First-principles data

At the MACE-MPA-0 (machine-learned potential) level, WHfCSi in R3m shows an incompressibility of 139 GPa. According to r2SCAN, Mo6C5 in C2/m has a cell length a of 5.363 Å, a lattice parameter b of 9.375 Å, a lattice constant c of 5.310 Å, a ρ of 8.406 g cm⁻³, a ⟨d_NN⟩ of 2.065 Å and a lattice angle β of the conventional cell of 109.8 degrees. At the PBE level, alpha-Si3N4 (ε_biax = +0.5% in the (0001) plane) shows an out-of-plane strain normal to (0001) of -0.267 %. According to PBE, CoNiSi4 in R-3m (ε_biax = -0.8% in the (0001) plane) has an average DOS within approximately ±0.4 eV of the Fermi level of 0.219 states/eV per atom, an E_strain of 1.732 meV atom⁻¹ and a mean biaxial stress (tension positive) of -2.668 GPa. At the PBE level, Cu12Sn2SiGe in Fmm2 (-3% biaxial strain in the (010) plane, other dimensions held) shows a ⟨d_NN⟩ of 2.539 Å, a shortest Ge–neighbor distance in the first coordination shell of 2.554 Å and a longest Ge bond length in the first coordination shell of 2.779 Å. According to PBE+D3(BJ), IrSe2 in P-3m1 has a density of states at the Fermi level of 0.632 states/eV per atom and a ⟨v_F⟩ of 4.402 10⁵ m/s. At the PBEsol level, CdTe (uniaxially strained by +1% along [111], zero transverse strain) (remark: without LO-TO splitting) shows a highest Γ-point phonon frequency of 139 cm-1. In experiments on unstrained CdTe (F-43m), the highest zone-centre phonon is 141 cm⁻¹ (Raman scattering). According to r2SCAN0, BaSrHfSnO6 in P4/nmm has a calculated band gap of 5.49 eV. At the MS2 level, Li2NbSe2 in Fmm2 (remark: doubtful: it includes the strain energy of another functional's geometry) shows a total energy with respect to the P-4m2 configuration with 67% unlike-atom pairs of -85.50 meV atom⁻¹. According to LDA, CoPt2NiAl4 in Pm has a volume per atom of 13.3 Å^3/atom. According to r2SCAN+rVV10, TiHfCN in R3m has an average DOS within approximately ±0.2 eV of the Fermi level of 0.279 states/eV per atom and a ⟨v_F⟩ of 7.063 10⁵ m/s. At the WC level, a 2D slab of FePTe3 (uniaxial ΔL/L_0 = +2% along the in-plane direction orthogonal to a shortest lattice vector) shows an electron work function of 4.68 eV. According to LDA, SrCaMn2Bi4 in P4mm (remark: not the ground state) has a total magnetic moment per atom of 0.81 μB per atom. According to LDA, InGaAsSb in Pmm2 (+2.4% uniaxial strain along [100], other dimensions held) has a calculated band gap of 0.00 eV. At the TPSS level, WN in Fm-3m shows a calculated band gap of 0.00 eV. At the PET-OMat-S (machine-learned potential) level, Si2CGe in Cm (ε_biax = -3.6% in the (010) plane) shows an E_strain of 32.73 meV atom⁻¹ and a mean biaxial stress (tension positive) of -10.11 GPa.